First-principles data

PBEsol run on Cs2 F2 I4 Sn1 in I4/mmm finished: V/N = 39.2 Å^3/atom
PBEsol run on BaSiOSe2 in P212121 finished: V/N = 24.4 Å^3/atom
PBEsol run on Ge2 Na1 S4 Y1 in P2/m finished: V/N = 20.5 Å^3/atom
PBEsol run on Fe4 Ni3 in I4/mmm finished: V/N = 11.0 Å^3/atom
r2SCAN run on Hg4 Pb1 S3 Se2 in Imm2 finished: V/N = 29.2 Å^3/atom
PBEsol run on Co5 Ir1 Ti6 in Immm, under uniaxial strain of -1% in the [010] direction finished: V/N = 13.1 Å^3/atom
EAM (force field) run on Co6 Ni1 Pt1 in P4/nmm finished: V/N = 11.5 Å^3/atom
PBEsol run on Li4CuBr5 in R3m finished: V/N = 23.8 Å^3/atom
PBEsol run on L12 Ni3Sn finished: V/N = 12.4 Å^3/atom; vs expt.: volume 13.03 Å³/atom (diffraction)
r2SCAN+D3(BJ) run on P in Im-3m finished: V/N = 13.9 Å^3/atom; vs expt.: P (Cmce): volume 19.03 Å³/atom (293 K, diffraction)
PBEsol run on Hg3 Mg3 S4 Te2 in P3m1 finished: V/N = 26.9 Å^3/atom
r2SCAN run on O9 Sc4 Sr3 in R3 finished: V/N = 13.8 Å^3/atom
rVV10 run on Sb1 Se2 in R-3m (remark: doubtful: it relaxed to a cell whose proportions differ from the given one's by over 8%) finished: V/N = 27.3 Å^3/atom
PET-OMat-S (machine-learned potential) run on Li2 Mg1 S4 Si1 in Aem2 finished: V/N = 21.0 Å^3/atom
r2SCAN+D3(BJ)-ATM+SOC run on Cd3 Se4 Te1 Zn2 in Imm2 finished: V/N = 26.9 Å^3/atom
rMS-RPBEl run on A15 Nb3Ir, +1.2% equibiaxial strain in (111) finished: V/N = 17.1 Å^3/atom; vs expt.: unstrained Nb3Ir (Pm-3n): volume 16.92 Å³/atom (diffraction)
HSE12 run on IrPt5 in C2/m, at 12 GPa finished: V/N = 14.4 Å^3/atom
HISS run on In1 Sn2 Te4 in P2/m finished: V/N = 32.2 Å^3/atom
PBEsol run on Br3 I1 Mg1 Rb2 in Immm, under an applied pressure of 6 GPa finished: V/N = 29.8 Å^3/atom
PET-OMAD-S (machine-learned potential) run on N1 Y5 in R-3m, under uniaxial strain of -0.75% in the [1-100] direction finished: V/N = 25.3 Å^3/atom
PBEsol run on Co3 Fe2 Ga1 in P-3m1, +1% equibiaxial strain in (0001) finished: V/N = 11.3 Å^3/atom
PBEsol run on Al2 Pt1 Ti1 in P4/mmm finished: V/N = 15.0 Å^3/atom
PBEsol run on Al1 Co3 in R-3m finished: V/N = 10.9 Å^3/atom
rVV10 run on Hg1 I1 In1 Te1 in P3m1 finished: V/N = 37.7 Å^3/atom